Simulation summary

Q: What does PBEsol0 give for CuSbCl4 in C2/m?
A: The calculated minimum direct energy gap is 2.786 eV.

Task: estimate the WC result for a freestanding sheet of Sb2SeTe2 (biaxial strain ε∥ = +1%).
Answer: calculated minimum direct energy gap 0.857 eV

Q: What does HSEsol give for α-CuInSe2?
A: The calculated minimum direct energy gap is 0.666 eV.
In the lab, CuInSe2 (I-42d) shows a band gap of 1.05 eV (chalcopyrite).

Task: estimate the PBE0@PBE result for AuBiCl4 in Cmmm.
Answer: calculated minimum direct energy gap 2.730 eV

Q: What does HSE03 give for Cs2BaSi4 in Ima2?
A: The calculated minimum direct energy gap is 1.607 eV.

Q: What does GGA-PBE give for ordered Mo0.5W0.5O3 in P4/mmm (biaxially strained by +0.5% in the (001) plane)?
A: The calculated minimum direct energy gap is 0.210 eV.

Task: estimate the GGA-PBEsol result for Mg2CdZnO4 in C2/m (biaxially strained by -1% in the (100) plane).
Answer: calculated minimum direct energy gap 1.302 eV

Task: estimate the HSE06@PBE result for In3GaS4 in P3m1 (on the lattice of In3GaSe4).
Answer: calculated minimum direct energy gap 1.077 eV

Q: What does HSE06@PBE give for SiO2 in Cc (uniaxial strain ε = -2.4% along [010])?
A: The calculated minimum direct energy gap is 7.597 eV.
In experiments on unstrained SiO2 (P42/mnm), the optical gap is 8.75 eV (single crystal, 290 K, optical absorption threshold).

Task: estimate the HSE06@PBE result for ordered Hf0.5Zr0.5O2 in Pmn2_1.
Answer: calculated minimum direct energy gap 5.725 eV

Task: estimate the PBE0@PBE result for Ga2AlAs3 in Imm2 (biaxially strained by -1% in the (001) plane).
Answer: calculated minimum direct energy gap 2.390 eV

Task: estimate the LDA result for AlB3N4 in Pmm2.
Answer: calculated minimum direct energy gap 3.129 eV